First-principles data

| formula | space group | functional | result | experiment |
|---|---|---|---|---|
| Mn11Pd21 | P4/mmm, #123 | r²SCAN | mass density 9.92 g/cm^3; energy relative to competing phases 22 meV/atom; cohesive energy per atom 4.24 eV per atom; total density of states (TDOS) at E_F 0.45 per eV per atom | - |
| fcc Fe | Fm-3m, #225 | r²SCAN | mean atomic volume 12.1 Å³/atom | volume = 11.89 Å³/atom (diffraction) |